crystal & symmetry & measured & method & remark & result \\
\hline
NbRhSb & No. 216 & - & r2SCAN & - & largest atom-resolved magnetic moment 0.69 μB; saturation magnetization 0.19 T; absolute value of the spin polarization at EF 85 %; E(lowest non-FM order) − E(FM) 49 meV per magnetic atom \\
zinc manganite (ZnMn₂O₄) & No. 141 & - & r²SCAN+U & - & largest atom-resolved magnetic moment 3.33 μB; saturation magnetization 0.00 T; E(lowest non-FM order) − E(FM) -44 meV per magnetic atom \\
ZnFeRhO₄ & No. 74 & - & r²SCAN+U & - & largest atom-resolved magnetic moment 4.00 μB; saturation magnetization 0.00 T; E(lowest non-FM order) − E(FM) -6 meV per magnetic atom \\
MgMo₂O₄ & No. 227 & - & HSE06 & - & largest atom-resolved magnetic moment 1.58 μB; saturation magnetization 0.00 T \\
Cu₂MnIn & No. 225 & saturation magnetisation = 0.77 T (0 K) & r2SCAN & - & largest atom-resolved magnetic moment 3.98 μB; saturation magnetization 0.80 T; absolute value of the spin polarization at EF 23 %; E(lowest non-FM order) − E(FM) 54 meV per magnetic atom \\
Mn2P5O15 & P2/c & - & r²SCAN+U & the magnetic order is undecided & largest atom-resolved magnetic moment 3.78 μB; saturation magnetization 0.38 T; absolute value of the spin polarization at EF 100 %; E(lowest non-FM order) − E(FM) 0.0 meV per magnetic atom \\
FeCoB & No. 46 & - & r2SCAN & - & largest atom-resolved magnetic moment 2.51 μB; saturation magnetization 1.63 T; absolute value of the spin polarization at EF 60 %; E(lowest non-FM order) − E(FM) 141 meV per magnetic atom \\
Ti₂Fe₄Al₃ & No. 164 & - & r2SCAN & the magnetic order is undecided & largest atom-resolved magnetic moment 1.29 μB; saturation magnetization 0.10 T; absolute value of the spin polarization at EF 97 %; E(lowest non-FM order) − E(FM) -56 meV per magnetic atom \\
CaRu₃B₂ & No. 191 & - & r2SCAN & the magnetic order is undecided & largest atom-resolved magnetic moment 0.48 μB; saturation magnetization 0.25 T; absolute value of the spin polarization at EF 50 %; E(lowest non-FM order) − E(FM) 2 meV per magnetic atom \\
V₂PtN & No. 194 & - & r2SCAN & the magnetic order is undecided & largest atom-resolved magnetic moment 0.43 μB; saturation magnetization 0.00 T; absolute value of the spin polarization at EF 0.00 %; E(lowest non-FM order) − E(FM) -2 meV per magnetic atom \\
FeCo₄Al & No. 12 & - & r2SCAN & - & largest atom-resolved magnetic moment 2.99 μB; saturation magnetization 1.64 T; absolute value of the spin polarization at EF 60 %; E(lowest non-FM order) − E(FM) 59 meV per magnetic atom \\
NiRh & No. 123 & - & r2SCAN & - & largest atom-resolved magnetic moment 1.01 μB; saturation magnetization 0.87 T; absolute value of the spin polarization at EF 50 %; E(lowest non-FM order) − E(FM) 25 meV per magnetic atom \\
NaCu₂O₂ & No. 62 & ordered moment = 0.56 μB (for Cu, on the magnetic Cu²⁺ site, by neutron diffraction) & r2SCAN & - & largest atom-resolved magnetic moment 0.59 μB; saturation magnetization 0.00 T; E(lowest non-FM order) − E(FM) -5 meV per magnetic atom \\
MoBr₂Cl₂ & No. 13 & - & r²SCAN+D4 & the magnetic order is undecided & largest atom-resolved magnetic moment 1.40 μB; saturation magnetization 0.17 T; E(lowest non-FM order) − E(FM) 2 meV per magnetic atom \\
CePd2Sn2 & P21/m & - & r2SCAN & the magnetic order is undecided & largest atom-resolved magnetic moment 1.03 μB; saturation magnetization 0.11 T; absolute value of the spin polarization at EF 11 %; E(lowest non-FM order) − E(FM) 1 meV per magnetic atom \\
Ir2O5 & C2/c & - & r2SCAN & - & largest atom-resolved magnetic moment 0.27 μB; saturation magnetization 0.00 T; absolute value of the spin polarization at EF 0.00 %; E(lowest non-FM order) − E(FM) -14 meV per magnetic atom \\
FeCo₂Al₄ & No. 139 & - & r2SCAN & - & largest atom-resolved magnetic moment 1.49 μB; saturation magnetization 0.028 T; absolute value of the spin polarization at EF 48 % \\
BaCuTe₂O₇ & No. 40 & - & r2SCAN & - & largest atom-resolved magnetic moment 0.67 μB; saturation magnetization 0.00 T; E(lowest non-FM order) − E(FM) -19 meV per magnetic atom \\
MnNi₄Al₃ & No. 229 & - & r2SCAN & - & largest atom-resolved magnetic moment 3.63 μB; saturation magnetization 0.00 T; absolute value of the spin polarization at EF 0.00 %; E(lowest non-FM order) − E(FM) -17 meV per magnetic atom \\
Ruddlesden-Popper Sr₂NdMn₂O₇ & - & - & r2SCAN & 4f moments left out; the magnetic order is undecided & largest atom-resolved magnetic moment 2.93 μB; saturation magnetization 0.55 T; absolute value of the spin polarization at EF 100 %; E(lowest non-FM order) − E(FM) 4 meV per magnetic atom \\
Mn₂Sn₃O₈ & No. 186 & - & r²SCAN+U & - & largest atom-resolved magnetic moment 4.21 μB; saturation magnetization 0.00 T; E(lowest non-FM order) − E(FM) -9 meV per magnetic atom \\
VCo₂Ni & No. 166 & - & r2SCAN & - & largest atom-resolved magnetic moment 1.13 μB; saturation magnetization 0.30 T; absolute value of the spin polarization at EF 37 % \\
VNiGe & No. 62 & - & r2SCAN & - & largest atom-resolved magnetic moment 1.72 μB; saturation magnetization 0.00 T; absolute value of the spin polarization at EF 0.00 %; E(lowest non-FM order) − E(FM) -109 meV per magnetic atom \\
NiGeO₂ & No. 4 & - & r²SCAN+U & - & largest atom-resolved magnetic moment 1.53 μB; saturation magnetization 0.00 T; E(lowest non-FM order) − E(FM) -34 meV per magnetic atom \\
Hf6Co7Al16 & Fm-3m & - & r2SCAN & - & largest atom-resolved magnetic moment 0.75 μB; saturation magnetization 0.18 T; absolute value of the spin polarization at EF 40 % \\
Ba2CeMnO5 & Cmc21 & - & r²SCAN+U & - & largest atom-resolved magnetic moment 3.96 μB; saturation magnetization 0.00 T; E(lowest non-FM order) − E(FM) -28 meV per magnetic atom \\
ramsdellite MnO2 & Pnma & MnO2 (P42/mnm): ordered moment = 2.34 μB (for Mn) & r2SCAN & - & largest atom-resolved magnetic moment 2.46 μB; saturation magnetization 0.00 T; E(lowest non-FM order) − E(FM) -50 meV per magnetic atom \\
ferrous pyrophosphate (Fe₂P₂O₇) & No. 14 & - & HSE06 & - & largest atom-resolved magnetic moment 3.41 μB; saturation magnetization 0.00 T; E(lowest non-FM order) − E(FM) -3 meV per magnetic atom \\
Ti₅FeSb₂ & No. 140 & - & r2SCAN & the magnetic order is undecided & largest atom-resolved magnetic moment 2.29 μB; saturation magnetization 0.21 T; absolute value of the spin polarization at EF 17 %; E(lowest non-FM order) − E(FM) 2 meV per magnetic atom \\
CoTiO3 & R3c & CoTiO3 (ilmenite, R-3): ordered moment = 3.08 μB (for Co, 1.5 K, neutron powder diffraction) & r²SCAN+U & - & largest atom-resolved magnetic moment 2.57 μB; saturation magnetization 0.00 T; E(lowest non-FM order) − E(FM) -10 meV per magnetic atom \\
ZrMn₆Ga₂Sn₄ & No. 191 & - & r2SCAN & - & largest atom-resolved magnetic moment 3.63 μB; saturation magnetization 0.00 T; absolute value of the spin polarization at EF 0.00 %; E(lowest non-FM order) − E(FM) -16 meV per magnetic atom \\
Co₅Si₃ & No. 193 & - & r2SCAN & - & largest atom-resolved magnetic moment 1.06 μB; saturation magnetization 0.63 T; absolute value of the spin polarization at EF 53 %; E(lowest non-FM order) − E(FM) 31 meV per magnetic atom \\